* Ta4Mo2Zn3Ga in Amm2, No. 38: BLYP (remark: doubtful: it includes the strain energy of another functional's geometry) ΔH_mix relative to Ta2MoGa2 (P4/mbm) and Ta2MoZn2 (P4/mbm) -21.30 meV atom⁻¹
* V6CrRu5 in Immm, No. 71: PBEsol+DMFT largest screened d-shell local moment in the paramagnetic phase 0.288 μB, max. d-shell μ_inst 1.894 μB, mass enhancement factor 1.287
* Cs2As3 in Fmmm, No. 69, neutral interstitial arsenic, 30-atom supercell, Cs-rich conditions: r2SCAN+D4 (remark: doubtful: it includes the strain energy of another functional's geometry) ΔEf 1.89 eV
* PdNi2Au3Sn6 in P-3m1, No. 164, (10-10) slab, thickness t = 7.1 Å: PBEsol DOS within ~0.2 eV of EF 0.541 states/eV per atom
* VMoS2TeSe in Pm, No. 6: MACE-MPA-0 (machine-learned potential) (remark: doubtful: it includes the strain energy of another functional's geometry) ΔH_mix relative to VMoS2Te2 (R3m) and VMoS2Se2 (R3m) -4.577 meV atom⁻¹
* Ta3B4 in Immm: r2SCAN mean atomic volume 10.3 Å^3/atom [lab value: volume 10.30 Å³/atom (diffraction)]
* CaCu2O3 in Pmmn, No. 59, calcium-site lanthanum, 1 of 8 replaced: PET-OMAD-S (machine-learned potential) substitution energy E_sub 0.23 eV
* In3B3P5As in P3m1, No. 156: TM DOS within ~0.4 eV of EF 0.120 states/eV per atom